[B3LYP] hcp Tc [P63/mmc]: volume = 14.5 Å³/atom; vs expt.: volume = 14.30 Å³/atom (diffraction)
[r2SCAN+D3] molybdenum tribromide (MoBr3) [Pmmn]: volume = 29.0 Å³/atom; vs expt.: volume = 28.70 Å³/atom (298 K, diffraction)
[HSEsol] wolframite-type MgWO4 [P2/c]: volume = 10.7 Å³/atom; vs expt.: volume = 10.98 Å³/atom (diffraction)
[BLYP] lanthanum copper oxytelluride (LaCuOTe) [P4/nmm]: volume = 22.1 Å³/atom
[DFT-r2SCAN] potassium disilicate (K2Si2O5) [Cc]: volume = 15.3 Å³/atom; vs expt.: volume = 15.15 Å³/atom (150 K, diffraction)
[DFT-HSE06] antifluorite potassium oxide [Fm-3m]: volume = 21.7 Å³/atom; vs expt.: volume = 22.22 Å³/atom (diffraction)
[r2SCAN0] Tl3AsS4 [Pnma]: volume = 28.7 Å³/atom; vs expt.: volume = 27.39 Å³/atom (diffraction)
[DFT-PBE] orthorhombic tantalum(V) nitride: volume = 13.0 Å³/atom; vs expt.: volume = 12.82 Å³/atom (diffraction)
[HSEsol] CaCuP2O7 [P21/c]: volume = 11.6 Å³/atom; vs expt.: volume = 11.77 Å³/atom (diffraction)
[revPBE+D3] A15 Ti3Au: volume = 15.6 Å³/atom; vs expt.: volume = 16.54 Å³/atom (diffraction)
[vdW-DF3-opt2] CsCu2I3 [Cmcm]: volume = 33.8 Å³/atom; vs expt.: volume = 35.30 Å³/atom (diffraction)
[optB88-vdW] erbium monosilicide (ErSi) [Cmcm]: volume = 20.9 Å³/atom; vs expt.: volume = 20.52 Å³/atom (diffraction)
[DFT-PBEsol] indium phosphide (InP): volume = 25.4 Å³/atom; vs expt.: volume = 25.41 Å³/atom (diffraction)
[OFR2] orthorhombic bismuth sulfide: volume = 24.8 Å³/atom; vs expt.: volume = 25.36 Å³/atom (diffraction)
[r2SCAN+D4] SrGa2S4 [Fddd]: volume = 23.3 Å³/atom
[revPBE+D3] CuCd(SeO3)2 [P21/c]: volume = 14.3 Å³/atom; vs expt.: volume = 14.13 Å³/atom (293 K, diffraction)